Computed values

r²SCAN predicts that Ta₃S₅ (P1, #1) has a lattice constant a of 5.794 Å, a unit-cell edge length b of 7.133 Å and a unit-cell edge length c of 7.892 Å.

r²SCAN predicts that W_Nb in Nb₃Sb₂Te₅ (I4̄3m, #217) (1/12 substitution) has a lattice constant a of 9.880 Å, a ⟨d⟩ from the doped site to its 9 NNs of 2.906 Å and a relative change in mean atomic volume of -0.431 %.

r²SCAN gives Ag₇Cu₂ (R3̄, #148) a lattice constant a of 4.938 Å, a unit-cell edge length c of 20.57 Å, a crystallographic density Dx of 10.12 g cm⁻³, an average nearest-neighbor distance ⟨dNN⟩ of 2.760 Å and a minimum atomic pair distance r_min of 2.757 Å.

r²SCAN predicts that As_Zn in ZnTe (F4̄3m, #216) (1/27 substitution) has a lattice constant a of 6.141 Å, a ⟨d⟩ from the doped site to its 4 NNs of 2.836 Å and a relative change in mean atomic volume of 1.286 %.

PBEsol predicts that Se_Mg in antifluorite Mg₂Si (1/16 substitution) has a lattice constant a of 6.344 Å, a ⟨d⟩ from the doped site to its 4 NNs of 2.702 Å and a relative change in mean atomic volume of 1.072 %.

Measurements on Sc2CdS4 (Fd-3m) find a = 10.733 Å (spinel). r²SCAN predicts that Sc₂CdS₄ thiospinel has a lattice constant a of 10.79 Å.

r²SCAN gives Si_O in cubic BaZrO₃ (4.17% Si doping) a lattice constant a of 4.256 Å, a ⟨d⟩ from the doped site to its 2 NNs of 2.498 Å and a relative change in mean atomic volume of 3.627 %.

r²SCAN gives SrPd₂Al (R3̄m, #166) a lattice constant a of 4.347 Å and a unit-cell edge length c of 16.22 Å.

r²SCAN predicts that BaCuSnSb (Cmcm, #63) has a lattice constant a of 4.807 Å, a unit-cell edge length b of 18.85 Å, a unit-cell edge length c of 4.863 Å, a crystallographic density Dx of 6.652 g cm⁻³, an average nearest-neighbor distance ⟨dNN⟩ of 2.901 Å and a minimum atomic pair distance r_min of 2.635 Å.

r²SCAN gives SrNiO3 (Pm-3m) a lattice constant a of 3.801 Å.

r²SCAN gives Zr₄CO (Pnc2, #30) a lattice constant a of 5.734 Å, a unit-cell edge length b of 5.284 Å and a unit-cell edge length c of 6.515 Å.

Experiment gives SrN6 (Fddd) a = 6.12, b = 11.546, c = 11.826 Å (single crystal, single-crystal X-ray diffraction, on the paper's own axes). HSE06 gives SrN₆ (Fddd, #70) a lattice constant a of 6.113 Å, a unit-cell edge length b of 11.59 Å and a unit-cell edge length c of 12.04 Å.

PBEsol gives LaYP₂ (P4/mmm, #123) a lattice constant a of 4.106 Å and a unit-cell edge length c of 5.792 Å.

r²SCAN predicts that F_O (site 2 of 2) in nine-layer rhombohedral BaRuO₃ (1/18 substitution) has a lattice constant a of 5.774 Å, a unit-cell edge length c of 21.48 Å, a ⟨d⟩ from the doped site to its 2 NNs of 2.186 Å and a relative change in mean atomic volume of 0.218 %.

r²SCAN gives Sr_La in La₂Zn₄Ga₃Sn (C222, #21) (1/6 substitution) a lattice constant a of 6.182 Å, a unit-cell edge length b of 6.185 Å, a unit-cell edge length c of 10.72 Å, a ⟨d⟩ from the doped site to its 17 NNs of 3.431 Å and a relative change in mean atomic volume of 0.467 %.

r²SCAN predicts that CrPt3 (P63/mmc) has a lattice constant a of 5.490 Å, a unit-cell edge length c of 9.072 Å, a crystallographic density Dx of 17.88 g cm⁻³, an average nearest-neighbor distance ⟨dNN⟩ of 2.744 Å and a minimum atomic pair distance r_min of 2.743 Å.